Formula, Symmetry, System, Theory, Remark, Result, measured
pyrite-type platinum diarsenide, -, "Co substituting for Pt, 1 in 8", DFT-r2SCAN, -, cell length a 5.973 Å; average bond length at the dopant site (6 nearest neighbors) 2.390 Å; change in average atomic volume -1.740 %, -
SiTiN2, R-3m, "W substituting for Ti, 1 in 7", DFT-PBE, -, cell length a 2.776 Å; c lattice constant 15.72 Å; average bond length at the dopant site (6 nearest neighbors) 2.244 Å; change in average atomic volume 0.750 %, -
Sn2GeSiO8, Cmmm, "Al substituting for Sn, 1 in 4", DFT-PBEsol, -, cell length a 6.294 Å; cell length b 6.458 Å; c lattice constant 5.915 Å; average bond length at the dopant site (6 nearest neighbors) 1.929 Å; change in average atomic volume -3.311 %, -
rock-salt nickelous oxide, -, "Sb substituting for Ni, 1 in 16", DFT-PBEsol, not the ground state, cell length a 4.193 Å; average bond length at the dopant site (6 nearest neighbors) 2.060 Å; change in average atomic volume 5.986 %, -
Zr2V2GeSi, P4mm, -, DFT-PBEsol, -, cell length a 3.666 Å; c lattice constant 7.223 Å, -
AlGaPAs, Fmm2, "Ni substituting for Al (site 1 of 3), 12.5% Ni", DFT-PBEsol, -, cell length a 7.857 Å; cell length b 7.851 Å; c lattice constant 21.97 Å; average bond length at the dopant site (4 nearest neighbors) 2.248 Å; change in average atomic volume -1.508 %, -
Ge3Si3N8, P-6, -, DFT-PBEsol, -, cell length a 7.836 Å; c lattice constant 2.995 Å, -
Bi3Sb, R3m, "Ge substituting for Sb, under +1.5% of biaxial strain in the (0001) plane, 25% Ge", DFT-PBEsol, -, cell length a 4.546 Å; c lattice constant 22.36 Å; average bond length at the dopant site (6 nearest neighbors) 3.108 Å; change in average atomic volume -1.110 %, -
SnGe3Te4, Cm, -, DFT-PBEsol, -, cell length a 7.442 Å; cell length b 4.220 Å; c lattice constant 14.13 Å, -
LiIr3, Imm2, -, DFT-PBEsol, -, cell length a 2.668 Å; cell length b 8.681 Å; c lattice constant 4.654 Å, "a = 2.673, b = 8.695, c = 4.67 Å (diffraction, on the paper's own axes)"
AgInCl4, C2/m, -, PBE+D3(BJ), -, cell length a 11.84 Å; cell length b 3.822 Å; c lattice constant 6.820 Å; theoretical density 4.014 g/cm³; mean distance to the closest neighbouring atom 2.565 Å; conventional-cell β 102.3 degrees, -
TaIrSi, Pnma, "Ni substituting for Ir, 1 in 8", DFT-PBEsol, -, cell length a 6.346 Å; cell length b 3.756 Å; c lattice constant 7.242 Å; average bond length at the dopant site (4 nearest neighbors) 2.354 Å; change in average atomic volume -1.079 %, -
Cu3Se2, P-42_1m, -, DFT-PBEsol, -, cell length a 6.238 Å; c lattice constant 4.333 Å, "a = 6.402, c = 4.276 Å (umangite, tetragonal)"
TaNbRu2, P4/mmm, -, DFT-PBE, -, cell length a 3.055 Å; c lattice constant 6.891 Å; theoretical density 12.29 g/cm³; mean distance to the closest neighbouring atom 2.725 Å; minimum nearest-neighbour distance 2.686 Å, -
elemental silicon, -, -, DFT-r2SCAN, -, cell length a 5.440 Å, a = 5.429 Å (boron content 1e14 cm-3)
Y3Sc2InN6, P3m1, "Sr substituting for Y (site 3 of 3), 1 in 9", DFT-r2SCAN, -, cell length a 3.368 Å; c lattice constant 16.33 Å; average bond length at the dopant site (6 nearest neighbors) 2.529 Å; change in average atomic volume 1.238 %, -
KInS2, R-3m, -, DFT-r2SCAN, -, cell length a 3.901 Å; c lattice constant 21.86 Å; theoretical density 3.769 g/cm³; mean distance to the closest neighbouring atom 2.790 Å; minimum nearest-neighbour distance 2.666 Å, "a = 3.875, c = 21.794 Å (α-NaFeO2 type, 298 K)"
HfSiO4, F-43m, -, DFT-PBE, -, cell length a 8.244 Å, -
B3C6PN2, P1, -, DFT-PBEsol, -, cell length a 3.741 Å; cell length b 4.590 Å; c lattice constant 5.322 Å, -
GeSi3, P3m1, "Al substituting for Si (site 8 of 9), 1 in 36", DFT-PBE, -, cell length a 3.929 Å; c lattice constant 19.22 Å; average bond length at the dopant site (4 nearest neighbors) 2.443 Å; change in average atomic volume 0.570 %, -
CaZn2Sb2, P-3m1, -, DFT-r2SCAN, -, cell length a 4.441 Å; c lattice constant 7.461 Å, "a = 4.434, c = 7.449 Å (trigonal CaAl2Si2 type, 173 K, single crystal x-ray diffraction)"
Sr2ScNbO6, I4/m, -, DFT-PBE, -, cell length a 5.705 Å; c lattice constant 8.208 Å, -
Ge3Si, P-6m2, "As substituting for Ge (site 1 of 3), 1 in 24", DFT-r2SCAN, -, cell length a 3.961 Å; c lattice constant 13.02 Å; average bond length at the dopant site (4 nearest neighbors) 2.478 Å; change in average atomic volume 0.362 %, -
monoclinic gallium sesquioxide, -, "N substituting for O (site 3 of 3), 5.56% N", DFT-PBEsol, -, cell length a 12.31 Å; cell length b 3.055 Å; c lattice constant 5.823 Å; average bond length at the dopant site (3 nearest neighbors) 1.932 Å; change in average atomic volume 0.742 %, -
SnGe9, Cm, -, DFT-PBEsol, -, cell length a 7.064 Å; cell length b 4.080 Å; c lattice constant 16.83 Å, -
CaF2-type cobalt disilicide, -, "Pt substituting for Co, 1 in 8", DFT-PBEsol, -, cell length a 5.364 Å; average bond length at the dopant site (8 nearest neighbors) 2.451 Å; change in average atomic volume 2.948 %, -
WRuO4, Cmmm, "N substituting for O (next to 2 Ru and 1 W), under -2% of biaxial strain in the (010) plane ({110} on the underlying tetragonal axes), 6.25% N", DFT-PBE, -, cell length a 6.681 Å; cell length b 6.961 Å; c lattice constant 2.774 Å; average bond length at the dopant site (3 nearest neighbors) 1.909 Å; change in average atomic volume -0.036 %, -
Hf2SSeTe2, P3m1, "I substituting for S, 1 in 4", PBE+D3(BJ), -, cell length a 3.716 Å; c lattice constant 13.49 Å; average bond length at the dopant site (3 nearest neighbors) 2.978 Å; change in average atomic volume 3.767 %, -
CsReO4, Fddd, "W substituting for Re, 1 in 4", DFT-PBEsol, doubtful, cell length a 8.361 Å; cell length b 8.389 Å; average bond length at the dopant site (4 nearest neighbors) 1.793 Å, -
Hf3S5Se, P3m1, "Cl substituting for S (site 1 of 5), 1 in 20", r2SCAN+D3(BJ), -, cell length a 3.631 Å; c lattice constant 17.81 Å; average bond length at the dopant site (3 nearest neighbors) 2.646 Å; change in average atomic volume -0.281 %, -
BiSbTe3, C2/m, -, DFT-r2SCAN, -, cell length a 19.18 Å; cell length b 4.365 Å; c lattice constant 8.476 Å; theoretical density 6.730 g/cm³; mean distance to the closest neighbouring atom 2.934 Å; conventional-cell β 97.07 degrees, -
YInN2, Imm2, "Cd substituting for Y (site 3 of 4), 1 in 8", DFT-PBE, -, cell length a 4.836 Å; cell length b 4.831 Å; c lattice constant 19.11 Å; average bond length at the dopant site (6 nearest neighbors) 2.474 Å; change in average atomic volume -0.337 %, -